First-principles data

HSE06 predicts that tetragonal hafnium oxysulfide (HfOS) (P4/nmm, No. 129) has a theoretical energy gap of 1.96 eV.
r2SCAN predicts that the hexagonal BaTcO₃ (202̄1) surface (remark: may be polar) has a surface formation energy of 1.35 J m-2.
r2SCAN gives rhombohedral Sc₇Hg₄B₁₂ (R3̄m, No. 166) an atomic volume of 12.7 Å^3/atom.
r2SCAN gives triclinic Li₇Ba₆Cu₃MgGe₄Si₂S₂₄ (P1, No. 1) an atomic volume of 23.0 Å^3/atom.
r2SCAN predicts that the trigonal Cu₃In₅Sn (0001) surface (P3m1, No. 156) (slab: large) has a ΔE_H* (r2SCAN) of 0.05 eV.
derived from HSE06, and from the study of self-trapping (r2SCAN, with the carrier's self-interaction removed), with any spin-orbit correction predicts that cubic Sr₄Ga₆O₁₃ (I4̄3m, No. 217) has a theoretical separation of the self-trapped hole level from the CBM (any SOC correction included in the gap) of 2.39 eV.
r2SCAN gives orthorhombic Ta₆IrGa₃ (Amm2, No. 38) an atomic volume of 16.7 Å^3/atom.
r2SCAN gives trigonal Ti₄Sn₂N₃ (P3̄m1, No. 164) an atomic volume of 14.0 Å^3/atom.
r2SCAN predicts that the orthorhombic ScFeCo (001) surface (Imma, No. 74) has an E_vac − EF of 3.55 eV.
r2SCAN gives hexagonal Li2O2 (P63/mmc) a net spin moment of 0.00 μB per atom.
HSE06 gives Si3N4 (R-3) a theoretical minimum direct band gap of 5.38 eV. In experiments on Si3N4 (c (cubic), Fd-3m), the band gap is 4.8 eV.
r2SCAN+rVV10 predicts that orthorhombic sodium nitrate (NaNO₃) (Pnma, No. 62) has an atomic volume of 11.5 Å^3/atom. Experimentally, NaNO3 (R-3c) has a volume of 12.50 Å³/atom (diffraction).